First-principles data

Mo₃WNb (Fmm2), -1% biaxial strain in the (001) plane by revPBE (remark: doubtful) -> strain energy per atom 4.152 meV atom⁻¹
Ga2AlN3 (P3m1), -1.2% uniaxial strain along [11-20] by LDA -> mean atomic volume 11 Å^3/atom
Mg₂SSe (P-4m2) by WC -> mean atomic volume 24 Å^3/atom
Pb₄AuRh (I422) by PET-OMat-S (machine-learned potential) -> compression modulus 61 GPa
alpha-quartz germanium dioxide, -1.5% uniaxial strain along [1-100] by HSE06@PBE -> calculated direct gap Eg,dir 5.332 eV [observed: unstrained GeO2 (hexagonal, quartz type, P3121): band gap 6.6 eV]
Na3SbO4 (P-43n) by PW91 -> harmonic mean of the directional hole effective masses 3.275 m_e
Ge₃Si₅C₄ (Pm), at 10 GPa by PBE -> N(E) within ~0.4 eV of EF 0.176 states/eV per atom
stannite CZTS by SevenNet-l3i5+D3(BJ) (machine-learned potential) -> mean atomic volume 20 Å^3/atom [observed: Cu2ZnSnS4 (I-4): volume 20.02 Å³/atom (293 K, diffraction)]
Hf₅Sr (P2/m), +2.25% uniaxial strain along [010] by PET-OMAD-S (machine-learned potential) -> mean atomic volume 24 Å^3/atom
PdPt₄ (R-3m) by PET-MAD-S 1.6 (machine-learned potential) -> mean atomic volume 15 Å^3/atom
SnSi5C6 (P3m1) by MACE-MPA-0 (machine-learned potential) -> G_VRH 132.7 GPa, E_Hill 325.6 GPa, elastic constant C11 390.4 GPa, elastic constant C12 115.1 GPa, elastic constant C13 78.74 GPa, elastic constant C33 461.2 GPa
ZrSnSe4 (P-3m1), on the lattice of ZrSnS4 by r2SCAN+D3(BJ) -> lowest zone-center optical phonon frequency (negative if imaginary) 35.84 cm^-1
cubic zirconia (Fm-3m) by PBEsol -> harmonic mean of the directional hole effective masses 0.696 m_e
FeMg₃Si₂O₈ (Pmc2₁), +1.5% uniaxial strain along [010] by r²SCAN -> distance from Mg to its farthest first-shell neighbor 2.211 Å, mean transverse normal strain -0.388 %
Fe₂YLaO₆ (P4/mmm) by PBE -> lattice parameter a 5.413 Å, cell length c 3.815 Å, ρ 6.471 g/cm3, avg. NN distance rNN 2.066 Å
VAsBr, sheet by HSEsol -> calculated bandgap energy 0.0 eV
Zn₂Th (P6/mmm), +1.2% shear strain between [1-100] and [11-20] by r²SCAN -> N(E) within ~0.2 eV of EF 1.052 states/eV per atom, strain energy per atom 0.522 meV atom⁻¹, σ_shear 0.640 GPa
HfC (hafnium carbide) (P6₃mc) by r²SCAN -> mean atomic volume 16 Å^3/atom
Nb3WC2 (Cm) by r²SCAN -> ΔHf -0.5 eV atom⁻¹
spinel CoCr2O4 (Fd-3m), -2.4% biaxial strain in the (001) plane, other dimensions held by rigid-ion Morse (force field) -> strain energy per atom 15.84 meV atom⁻¹, direction-averaged in-plane stress σip (positive for tension) -10.58 GPa
InAlPSb (Pmm2), at 1.5 GPa by PBEsol -> mean atomic volume 21 Å^3/atom
Sb₂SSeTe (R3m), -1.5% biaxial strain in the (0001) plane by LDA -> calculated bandgap energy 0.3 eV
PbBeAs₂ (R3m), -3.6% uniaxial strain along [11-20] by PET-OMAD-S (machine-learned potential) -> mean atomic volume 23 Å^3/atom
21R-silicon carbide by Tersoff (force field) -> mean atomic volume 10 Å^3/atom [observed: SiC (P3m1): volume 10.34 Å³/atom (diffraction)]